In₂Ge₂O₅ in No. 164 / evGW@r2SCAN / theoretical lowest direct bandgap: 0.921 eV / median ħω of optical transitions: 4.975 eV
Mg₆STeSe₄ in No. 12 / HSE12s / theoretical lowest direct bandgap: 2.380 eV
hydrogen bromide phase III, under biaxial strain of +2.4% in the (001) plane / HSE06@PBE / theoretical lowest direct bandgap: 5.940 eV
In3GaP4O16 in C2 / WC / theoretical lowest direct bandgap: 2.624 eV
magnesia in No. 160 / r2SCAN / theoretical lowest direct bandgap: 4.301 eV; vs expt.: MgO (rocksalt, Fm-3m): band gap 7.77 eV (300 K)
ordered BiSe₁.₇₅S₀.₂₅ in No. 8, ε_[010] = -2.4%, uniaxial / HSE06+D3(BJ) / theoretical lowest direct bandgap: 1.303 eV
Mo₂PbSrO₈ in No. 82 / r2SCAN / theoretical lowest direct bandgap: 3.649 eV
Li₂Ba₂AsBi in No. 187, at the lattice parameters of Li₂Ba₂SbBi / HLE17 / theoretical lowest direct bandgap: 1.274 eV
cubic potassium hexabromotellurate, ε_[001] = -1%, uniaxial / evGW@r2SCAN / theoretical lowest direct bandgap: 4.102 eV
HgSb₂SeSCl₂ in No. 8, under biaxial strain of +1% in the (100) plane / evGW0@r2SCAN / theoretical lowest direct bandgap: 2.476 eV
zirconium molybdate in No. 164, ε_[11̄00] = -1%, uniaxial / HSE06+D3 / theoretical lowest direct bandgap: 4.783 eV / strain-induced change in total energy: 0.431 meV/atom / uniaxial stress (+ tensile, − compressive): -0.881 GPa
C₁₀H₂₄P₂O₄ in No. 12, pressure: 2 GPa / HSE06+D3(BJ) / theoretical lowest direct bandgap: 5.040 eV
YbYO4 in Cm / HSE06 (remark: 4f levels left out) / theoretical lowest direct bandgap: 6.041 eV / reciprocal of the direction-averaged inverse hole effective mass: 1.835 m0
NbKN₂ in No. 227, at the lattice parameters of KVN₂ / TPSS / theoretical lowest direct bandgap: 2.357 eV
C₇H₅Br₂NO₂ in No. 2, ε_[001] = -2%, uniaxial / HSE06+D3(BJ) / theoretical lowest direct bandgap: 3.746 eV / reciprocal of the direction-averaged inverse hole effective mass: 2.532 m0
ZnBa₃As₂O in No. 123 / HSE06 / theoretical lowest direct bandgap: 1.116 eV
Ge₆SnSSe₆ in No. 160 / HISS / theoretical lowest direct bandgap: 0.900 eV
Zr3SSe5 in Cm / r2SCANh / theoretical lowest direct bandgap: 1.359 eV
lithium orthoniobate in No. 139 / evGW@r2SCAN / theoretical lowest direct bandgap: 3.491 eV
nitrogen in No. 136 / LDA / theoretical lowest direct bandgap: 6.899 eV; vs expt.: N2 (Pa-3): optical gap 8.5 eV (film, 6 K, VUV absorption)
Ga₄B₃Sb₇ in No. 146 / LDA / theoretical lowest direct bandgap: 0.799 eV
Co₅V₄Sb₅ in No. 82, under biaxial strain of +2% in the (100) plane / HSE06 (remark: doubtful: the step to a band edge, which was taken from another method's bands, may not hold here) / theoretical lowest direct bandgap: 1.600 eV
CO2-III in Cmce, at 2 GPa / rVV10 / theoretical lowest direct bandgap: 7.104 eV
ordered Si₀.₅Ge₀.₅ in No. 91 / mTASK / theoretical lowest direct bandgap: 1.125 eV
SnInO₃ in No. 162, under biaxial strain of -1.6% in the (0001) plane / HSE06 / theoretical lowest direct bandgap: 2.631 eV / median ħω of optical transitions: 7.903 eV
Ti₂Sc₂O₇ in No. 227, pressure: 16 GPa / HSE06 / theoretical lowest direct bandgap: 3.987 eV
C₁₆H₈F₆O₆S₂ in No. 2 / GW (G₀W₀@PBE) / theoretical lowest direct bandgap: 3.913 eV
ZnMg₃CsPAs₂ in No. 25, under biaxial strain of -1.5% in the (010) plane / r2SCAN / theoretical lowest direct bandgap: 1.284 eV
ordered AlGeTe₀.₅Se₀.₅ in No. 10 / HSE06 / theoretical lowest direct bandgap: 1.597 eV
Hg2ZnSe2Te in I-4m2 / HSE06 / theoretical lowest direct bandgap: 0.350 eV
GaZnAgSe₃ in No. 8, +1.5% [010] uniaxial strain, lateral dimensions fixed / r2SCAN+D3(BJ)-ATM / theoretical lowest direct bandgap: 0.585 eV
CdBa₂SeO₆ in No. 225 / sX-LDA / theoretical lowest direct bandgap: 1.599 eV / median ħω of optical transitions: 10.14 eV